DFT results

β-tin telluride | PET-MAD-S 1.6 (machine-learned potential) | bulk modulus B 38 GPa [lab value: bulk modulus = 37.8 GPa (isotropic average of measured elastic constants)]